Crystal & Symmetry & System & experiment & Theory & Remark & Result \\
\hline
chalcopyrite AgGaSe2 & - & single point on the r2SCAN geometry & refractive index 2.57 (chalcopyrite), size of the birefringence 0.033 (at 10600 nm) & r²SCAN with independent particles and G0W0's gap & at long wavelengths & RI 2.66; optical birefringence 0.0386 \\
Ba3Zr2S7 & P4_2/mnm, tetragonal & r2SCAN+rVV10 optimized structure & band gap 1.28 eV (single crystal, 295 K, photoluminescence peak) & LC-ωPBE & - & computed smallest valence-to-conduction band separation at the same k-point 6.25 eV \\
CaFeSi2O6 hedenbergite & - & - & - & r²SCAN0 & - & Fe spin magnetic moment m_s 3.52 μB \\
KDP-type NH6AsO4 & - & - & formation enthalpy -1059.8 kJ/mol (single crystal, 298.15 K) & PBE & - & formation energy -0.89 eV per atom \\